| crystal | space group | case | method | remark | result | experiment |
|---|---|---|---|---|---|---|
| ordered InCl0.5I0.5 | Amm2 | - | DFT-LDA | - | mh* (harmonic average over directions) 0.222 m_0 | - |
| tetragonal barium titanium oxide | P4mm | - | LAK | - | volume per atom 13.5 Å^3/atom | volume 12.86 Å³/atom (diffraction) |
| Cd2HgS3 | Imm2 | -0.75% biaxial strain in the (001) plane | DFT (PBE) | - | volume per atom 26.4 Å^3/atom | - |
| In3Ag5O4 | C2/m | - | DFT (r2SCAN) | doubtful: it includes the strain energy of another functional's geometry | formation energy -0.32 eV atom⁻¹ | - |
| BaCa2PbSe | P4/mmm | - | WC | - | volume per atom 36.6 Å^3/atom | - |
| TiSiC2 | P3m1 | - | WC | doubtful | effective mass of electrons 0.81 m_0 | - |
| trisodium vanadate (Na3VO4) | I-42m | - | HSEsol | - | theoretical minimum direct band gap 5.734 eV | - |
| rock-salt SnSb | Fm-3m | - | DFT (PBE) | - | νH 0.271; polycrystalline longitudinal elastic wave velocity vl 3.580 km/s; S-wave velocity of the polycrystalline material 2.006 km/s; Debye temperature ΘD from the average sound velocity 213.4 K | SnSb (rhombohedral, incommensurately modulated superlattice, R-3m): Debye temperature 208 K (calorimetric, specific heat) |
| strontium boride (SrB6) | Pm-3m | -2.4% [110] uniaxial strain | DFT (PBEsol) | without LO-TO splitting | highest optical phonon frequency at Γ 1245 cm^-1 | - |
| Fe3NiB2 | Fmm2 | sheared by +3.38% between the [001] and [100] axes | DFT (PBEsol) | - | magnetic moment per atom 0.98 Bohr magnetons per atom | - |
| Ruddlesden-Popper distrontium stannate | I4/mmm | (001)-plane biaxial strain: +1%, cell clamped out of plane | PBEsol+D3 | - | mh* (harmonic average over directions) 1.335 m_0 | - |
| CdMgSTe | R3m | +3% biaxial strain in the (10-10) plane | HSE06@PBE | - | theoretical electronic band gap 1.11 eV | - |
| K2NiF4-type La2CoO4 | - | (110) in-plane biaxial strain of +1% | DFT (PBE) | - | magnetic moment per atom 0.23 Bohr magnetons per atom | - |
| hcp copper | P6_3/mmc | (0001) in-plane biaxial strain of +2% | DFT (PBEsol) | - | (0001) out-of-plane strain -1.516 % | - |
| GeHf5N8 | I-4 | - | PET-MAD-S 1.6 (machine-learned potential) | - | formation energy -1.46 eV atom⁻¹ | - |
| lead zirconate titanate 50/50 (Pb2ZrTiO6) | Amm2 | uniaxial [010] strain of +2%, laterally clamped | DFT (PBE) | - | average nearest-neighbor distance ⟨dNN⟩ 2.043 Å; minimum first-shell coordination distance d_min of Pb 2.447 Å; maximum first-shell Pb–neighbour separation r_max 3.076 Å | - |
| AlCu | P4/mmm | (001) in-plane biaxial strain of +1.5% | vdW-DF-cx | - | lowest optical phonon frequency at Γ (imaginary shown as negative) 228.8 cm^-1 | - |
| A15 V3Al | - | in the V3Ga lattice | DFT (PBE) | - | average nearest-neighbor distance ⟨dNN⟩ 2.464 Å; average nearest-neighbor distance at the 12-coordinate Al site 2.676 Å | - |
| Ba3SrNb2O9 | P63/mmc | +0.75% uniaxial strain along [1-100] | DFT (PBEsol) | - | mh* (harmonic average over directions) 2.286 m_0; E_strain 0.291 meV atom⁻¹; uniaxial stress (tension positive) 0.899 GPa | - |
| ordered InP0.5As0.5 | R3m | (0001) in-plane biaxial strain of -1.5% | GFN1-xTB (tight binding) | - | E_strain 3.826 meV atom⁻¹; avg. in-plane stress (+ = tension) -1.513 GPa | - |
| Zr4GeO10 | R-3m | - | DFT (PBEsol) | - | theoretical minimum direct band gap 2.375 eV | - |
| tungstic oxide (WO3) | Pm-3m | - | DFT (PBEsol) | - | S-wave velocity of the polycrystalline material 4.333 km/s; Debye temperature ΘD from the average sound velocity 600.1 K | WO3 (phase not stated): Debye temperature 380 K (1 to 55 K, calorimetric, heat capacity) |
| GaBP2 | P-4m2 | - | B3LYP | - | theoretical electronic band gap 1.68 eV | - |
| K4InTaCl12 | R-3m | - | DFT (PBEsol) | - | lattice parameter a 7.044 Å; lattice constant c 35.18 Å; density 2.892 g/cm³; average nearest-neighbor distance ⟨dNN⟩ 2.589 Å | - |
| t-elemental selenium | - | (0001) in-plane biaxial strain of -1.6% | PBE+D3(BJ) | - | lattice parameter a 3.993 Å; lattice constant c 5.178 Å; density 5.502 g/cm³; average nearest-neighbor distance ⟨dNN⟩ 2.451 Å; minimum first-shell coordination distance d_min of Se 2.451 Å; maximum first-shell Se–neighbour separation r_max 2.451 Å | unstrained Se (P3121): a = 4.36, c = 4.95 Å (298 K, crystalline); unstrained Se (hexagonal, P3121): density 4.8 g/cm³ (300 K) |
| rock salt yttrium monoselenide | - | under an applied pressure of 4 GPa | DFT (r2SCAN) | - | average DOS within approximately ±0.2 eV of the Fermi level 0.468 states/eV per atom; average vF 8.973 10⁵ m/s | - |
| B2 CoAl | Pm-3m | - | DFT (PBE) | - | volume per atom 11.7 Å^3/atom | - |
| Al2PAs | P-4m2 | +1.8% shear strain between [100] and [001] | GFN1-xTB (tight binding) | - | E_strain 0.944 meV atom⁻¹; shear stress component 0.780 GPa | - |
| MgAl | P4/mmm | - | PET-MAD-S 1.6 (machine-learned potential) | - | elastic modulus C44 34.67 GPa; νH 0.232; polycrystalline longitudinal elastic wave velocity vl 6.778 km/s; S-wave velocity of the polycrystalline material 4.005 km/s; Debye temperature ΘD from the average sound velocity 497.1 K | - |
| Ti2ZrCN2 | P3m1 | +2% [1-100] uniaxial strain | WC | - | average DOS within approximately ±0.2 eV of the Fermi level 0.384 states/eV per atom | - |
| InGa3Se4 | Cm | -0.8% biaxial strain in the (100) plane | r²SCAN+D3(BJ) | - | volume per atom 25.5 Å^3/atom | - |
| Cd2SnGeO6 | R3 | - | hybrid DFT (HSE06) | - | theoretical electronic band gap 2.56 eV | - |